Computed values

We ran PBE on TiMgO3 [C2/m, no. 12] and found that its bulk modulus is 113 GPa. In the lab, TiMgO3 (R-3) shows a bulk modulus of 161 GPa (single crystal, high-pressure single-crystal X-ray diffraction). When LaLu3N4 [Pm-3m] is calculated with PET-OMat-S+D3(BJ) (machine-learned potential), the bulk modulus is 168 GPa. We ran PBE on Sn3CaS4 [Pm-3m, no. 221] and found that its bulk modulus is 56 GPa. When MoTiN [I4_1md, no. 109] is calculated with PBEsol, the bulk modulus is 196 GPa. When BiLi9Sb2 [Immm, no. 71] is calculated with PBEsol, the bulk modulus is 33 GPa. When CdMg2Cu3P4 [P-42m, no. 111] is calculated with SevenNet-0 (machine-learned potential), the bulk modulus is 81 GPa. We ran GFN1-xTB (tight binding) on SnSi3 [P3m1, no. 156] and found that its bulk modulus is 74 GPa. We ran MACE-MPA-0 (machine-learned potential) on TiHfN [Cmmm, no. 65] and found that its bulk modulus is 210 GPa.